Simulation summary

Cd2Hg2S3Te [Pmmm] by TM -> V/N 22.2 Å³/atom
Ir3GaC [Pm-3m] by r2SCAN -> V/N 13.4 Å³/atom
zincblende indium nitride by r²SCAN+D3(BJ) -> V/N 15.5 Å³/atom [expt.: InN (P63mc): volume = 15.39 Å³/atom (diffraction)]
RhGa2Al6 [P-62m] by r2SCAN -> V/N 16.2 Å³/atom